Calculated properties

P₄Se₃ (tetraphosphorus triselenide) [R3̄m, rhombohedral] by vdW-DF => density of states within about 0.2 eV of the Fermi level 0.032 states/eV per atom
Hf₂PdNiSi₄ [Pm, monoclinic] by PBEsol => reflectance at 589 nm 54.55 %, refractive index at 589 nm 3.724, extinction coefficient at 589 nm 3.233, refractive index at 193 nm 1.663, extinction coefficient at 193 nm 2.596
Ba2CuSi2O7 [P-421m], at 6 GPa by PBEsol+U => largest spin moment on one atom 0.782 μB
ordered Ta₀.₂₅Nb₀.₇₅W₀.₅Mo₁.₅ [Immm, orthorhombic], under an applied pressure of 9 GPa by r2SCAN => density of states within about 0.4 eV of the Fermi level 0.470 states/eV per atom
YPt₂Ge₂ [P4/nmm, tetragonal], under an applied pressure of 9 GPa by HISS+SOC => computed band gap 0.00 eV
TiCo2NiSi5 [P3m1] by MS-PBEl => density of states within about 0.2 eV of the Fermi level 0.393 states/eV per atom
Fe2Rh3Pt2Ni [Pmm2], on the lattice of Fe2Co3Pt2Ni by LDA => computed band gap 0.00 eV
beta-gallium monoselenide [P6₃/mmc, hexagonal], -2% strain applied along the [112̄0] axis by r2SCAN+D3(BJ) => computed smallest direct gap 1.628 eV; vs observed: unstrained GaSe (P63/mmc): smallest direct gap 1.97 eV (powder, diffuse reflectance)
Mg6Co4ZnCdSi4 [Cm] by SevenNet-l3i5 (machine-learned potential) => energy of formation -0.20 eV/atom
WMoRuCo₅ [C2, monoclinic], -1.6% strain applied along the [010] axis by PET-OMat-S (machine-learned potential) => volume 11.9 Å³/atom
Nb₃ReS₆Se₂ [Imm2, orthorhombic] by PBEsol+DMFT => largest lasting moment of a d shell in the paramagnet 0.232 μB, largest instantaneous moment of a d shell 1.703 μB, mass enhancement of the quasiparticles 1.145
PbBi₂HfO₆ [R3, rhombohedral] by r2SCAN => hole mass (harmonic mean over directions) 0.944 m_e
orthorhombic tungstia [Pbcn, orthorhombic], +3.6% strain along [001], no Poisson relaxation by PBEsol (remark: doubtful: the cell isn't fully relaxed) => computed band gap 1.23 eV; vs observed: WO3 (P21/c): band gap 2.7 eV (n-type)
MgB₂GeO₆ [R3̄, rhombohedral] by HSE06 => energy of formation -2.41 eV/atom
C₂₆H₈Br₂F₁₄N₂O₄ [P1̄, triclinic], under an applied pressure of 2 GPa by LDA (remark: doubtful) => hole mass (harmonic mean over directions) 4.813 m_e
Sn4Ta4TeSe3 [I4mm], -2% biaxial strain in the (001) plane by TASK => computed band gap 0.00 eV